Computed values

Li4Pt2AgAl in R-3m
functional: PBEsol
E_form: -0.4 eV per atom

MgIn2N2F2 in F-43m
functional: SevenNet-0 (machine-learned potential)
average volume per atom: 15 A^3/atom

BaCa7Zn4S12 in Pm
functional: PBE
E_form: -1.6 eV per atom

PtOTe in P3m1
functional: PBE
bulk modulus B0: 90 GPa

YSc2GaN4 in P4/mmm, with the lattice vectors of YSc2InN4
functional: r2SCAN0
calculated E_gap: 2.5 eV

HfW2NbO8 in P2/m
functional: AM05
average volume per atom: 12 A^3/atom

Hf3Zr3CN5 in Cm, +3% uniaxial strain along [100]
functional: PBE
unit-cell edge length a: 12.63 Å
unit-cell edge length b: 3.177 Å
unit-cell edge length c: 7.714 Å
D_calc: 10.06 g/cm³
average nearest-neighbor distance ⟨dNN⟩: 2.268 Å
shortest N nearest-neighbour distance: 2.262 Å

HfVSe4, sheet, both in-plane lattice constants changed by +4%
functional: MS2
density of electronic states g(E) within roughly 0.2 eV on either side of the Fermi level: 0.272 states/eV per atom
degree of spin polarisation around EF: 66.25 %
maximum site-projected spin moment: 1.343 μB

InGaScAlS6 in R3
functional: WC
calculated E_gap: 1.4 eV

SnWO5 in Pmn2_1
functional: PBEsol
remark: doubtful
reciprocal of the direction-averaged inverse hole effective mass: 2.297 m_e

PbGe7 in P3m1
functional: PET-OMAD-S (machine-learned potential)
stiffness matrix element C44: 22.44 GPa

CsCl-type TmCd in Pm-3m
functional: r2SCAN
average volume per atom: 26 A^3/atom
measured: volume 24.21 Å³/atom (diffraction)

GeSiN2O in Cm
functional: LDA
remark: doubtful
reciprocal of the direction-averaged inverse hole effective mass: 2.840 m_e

W2MoN3 in P-6m2, (0001) biaxial strain, ε∥ = +2%, ε⊥ = 0
functional: PBEsol
lowest Γ-point phonon frequency excluding acoustic modes (imaginary reported as negative): 74.16 1/cm

BAlNAs in Pmc2_1, with the lattice vectors of BAlNP
functional: PBEsol
ΘD (elastic): 464.6 K

GeSi2O6 in C222, +0.8% uniaxial strain along [001]
functional: vdW-DF-cx
calculated lowest direct band-gap energy E_dir: 4.315 eV

Cd2ZnS3 in I-4m2
functional: PBE
calculated lowest direct band-gap energy E_dir: 1.228 eV

NiCu2 in I4/mmm
functional: LDA
remark: doubtful
density of electronic states g(E) within roughly 0.2 eV on either side of the Fermi level: 0.604 states/eV per atom

Cd2MoC2 in Imm2
functional: PBEsol
calculated E_gap: 0.0 eV

Li2CoGeO4 in P2/m, +1% uniaxial strain along [010]
functional: PET-OMat-S (machine-learned potential)
average volume per atom: 9 A^3/atom

H2O in P42nm, +3.6% uniaxial strain along [001], other dimensions held
functional: rev-vdW-DF2
conduction-band effective mass: 0.46 m_e

ScAlO3 in Cm, -1.2% uniaxial strain along [001]
functional: PBEsol
calculated lowest direct band-gap energy E_dir: 4.153 eV

CuAu-I ordered InGaAs2
functional: MACE-MPA-0 (machine-learned potential)
average volume per atom: 27 A^3/atom

Sb2Se3 (antimony selenide), sheet, with the lattice vectors of Sb2S3
functional: PW91
valence band maximum below the vacuum level: 5.1 eV

K2TaNbO6 in R3m, (0001) biaxial strain, ε∥ = -2.25%, ε⊥ = 0
functional: r2SCAN
remark: doubtful: the cell may not be fully relaxed
conduction-band effective mass: 0.39 m_e

WC-type molybdenum phosphide, -1.6% isotropic strain within the (0001) plane
functional: r2SCAN
average volume per atom: 14 A^3/atom
measured: unstrained MoP (P-6m2): volume 14.35 Å³/atom (diffraction)

Pd2ZnBi in Fm-3m
functional: PET-OMAD-S (machine-learned potential)
lowest Γ-point phonon frequency excluding acoustic modes (imaginary reported as negative): 79.17 1/cm

HgZnS2 in Cm, +1.5% isotropic strain within the (010) plane
functional: r2SCAN
strain energy: 3.240 meV atom⁻¹
mean in-plane stress σ∥ (positive = tensile): 1.601 GPa

LaLuGa2O6 in I-42m
functional: r2SCAN+rVV10
average volume per atom: 11 A^3/atom

ZrTiO4 in I-4m2, +1% biaxial strain in the (001) plane
functional: r2SCAN
lowest Γ-point phonon frequency excluding acoustic modes (imaginary reported as negative): -190.6 1/cm
orientationally averaged electronic relative permittivity εr,∞: 5.099
orientationally averaged refractive index in the long-wavelength limit: 2.258
double refraction (ne − no): -0.122
measured: ZrTiO4 (Pbcn): refractive index 2.2 (film, at 500 nm)

Pb2TiCrO6 in P4/mmm
functional: SevenNet-0 (machine-learned potential)
bulk modulus B0: 152 GPa

ScAlN2 in Cm, +3% uniaxial strain along [001], other dimensions held
functional: PBE
conduction-band effective mass: 1.45 m_e